Crystal; Space group; Case; Functional; Remark; Result; measured
Si2Ge2C; Cm; -; vdW-DF-C09; doubtful; electronic DOS in a window of about ±0.2 eV centered on the Fermi energy 0.071 states/eV per atom; -
W2TeO9; Cm; -; r2SCAN; doubtful: it includes the strain energy of another functional's geometry; formation energy per atom -1.8 eV atom⁻¹; -
BVCSn; P3m1; -; PBE; -; "electronic DOS in a window of about ±0.2 eV centered on the Fermi energy 0.559 states/eV per atom; Fermi velocity averaged over the Fermi surface 2.467 10⁵ m/s"; -
titanium ditelluride (TiTe2); -; free-standing 2D crystal, lattice parameters set to MoTe2 values; PBEsol; -; WF 4.6 eV; -
K4Cl3Br; R-3m; +1% biaxial strain in the (0001) plane; RPBE+D3; -; hole effective mass (harmonic mean over directions) 2.442 m_e; -
zinc-blende silicon carbide; -; uniaxial [110] strain of +1%; PBEsol; -; "hole effective mass (harmonic mean over directions) 0.491 m_e; energy difference ΔE with respect to the unstrained lattice 1.427 meV/atom; σ (uniaxial, tension positive) 4.448 GPa"; unstrained SiC (3C, F-43m): hole mass 0.45 m_e
zinc-blende aluminum arsenide; F-43m; +0.75% (001) biaxial strain; r2SCAN; -; "energy difference ΔE with respect to the unstrained lattice 0.856 meV/atom; direction-averaged in-plane stress σip (positive for tension) 0.880 GPa"; -
Sn5S2SeTe2; I4mm; at p = 6 GPa; PBE; -; (V − V0)/V0 -12.08 %; -
AlY3O6; R3; -; MACE-MPA-0 (machine-learned potential); -; "arithmetic mean of the Voigt and Reuss shear moduli 68.28 GPa; Young's modulus (Voigt–Reuss–Hill average) 177.9 GPa; C11 277.1 GPa; C12 136.6 GPa; C13 92.48 GPa; C33 194.4 GPa"; -
Nb3HfO8; Immm; -; PBE; -; formation energy per atom -2.8 eV atom⁻¹; -
NbHfSe2Te2; -; free-standing 2D crystal; PBE; -; electronic DOS in a window of about ±0.2 eV centered on the Fermi energy 0.537 states/eV per atom; -
SnPbO3; Amm2; -; LDA; -; volume per atom 13 Å3/atom; SnPbO3 (Fd-3m): volume 15.39 Å³/atom (diffraction)
WSeTe; P-3m1; -; rVV10; -; formation energy per atom -0.2 eV atom⁻¹; -
Mo3NbN4; P-6m2; P-6m2 ordering, 6% unlike pairs; r2SCAN; -; "electronic DOS in a window of about ±0.4 eV centered on the Fermi energy 0.424 states/eV per atom; ΔE relative to the P-3m1 configuration -0.515 meV/atom"; -
Bi2RuFeO6; R3; +0.8% biaxial strain in the (0001) plane; PBE; -; strain along the (0001) plane normal -1.196 %; -
zinc-blende SiGe; -; -; r2SCAN+rVV10; -; formation energy per atom 0.0 eV atom⁻¹; -